r²SCAN run on Cu3As (tricopper arsenide) (Pm-3m), (110)-oriented surface finished: γ_surf = 0.9 J/m^2
r2SCAN+rVV10 run on Rb4MgCl6 (R-3c), (02-21)-oriented surface finished: γ_surf = 0.3 J/m^2
r²SCAN run on cubic zinc nitride, treated as non-magnetic finished: ρ_calc = 6.49 g/cm^3, cohesive energy = 2.83 eV/atom; vs observed: Zn3N2 (cubic D5_3 type, Ia-3): density = 6.22 g/cm³
r2SCAN+rVV10 run on Sm3GaO6 (Cmc2_1) finished: ΔH_f = -3.4 eV/atom
r2SCAN+rVV10 run on FeSb2Se4 (R-3m) finished: magnetic moment = 0.0 μ_B/atom
r2SCAN+rVV10 run on SrCa2Sc6O12 (P-3) finished: calculated band gap E_g = 3.5 eV
G0W0 from r2SCAN run on YAlSiO5 (Pbam) finished: calculated difference between the direct and fundamental G0W0 band gaps without excitonic effects = 0.02 eV
the study of a defect (r2SCAN, against HSE06's band edges) run on BeZnGe2As4 (I-42m), Mg on Ge's site finished: formation energy of the defect with the Fermi level at mid-gap, under growth conditions that favour it = 1.37 eV
LDA run on TiSi2-type titanium digermanide finished: average volume per atom = 15 Å³/atom; vs observed: volume = 15.97 Å³/atom (diffraction)
the study of a defect (r2SCAN, against HSE06's band edges, with one trapped carrier's self-interaction removed) run on ordered Mg0.5Cd0.5SiAs2 (I-4), substitutional copper on the magnesium site (Cu(Mg)) finished: formation energy of the defect with the Fermi level at mid-gap, under growth conditions that favour it = 0.23 eV, mid-gap defect formation energy minimised over sites and allowed chemical potentials = 0.23 eV
LDA run on Pt2NiSn (I4/mmm) finished: ΔH_f = -0.3 eV/atom
r²SCAN run on Ge3Si13 (P1), (01-1) surface finished: γ_surf = 1.4 J/m^2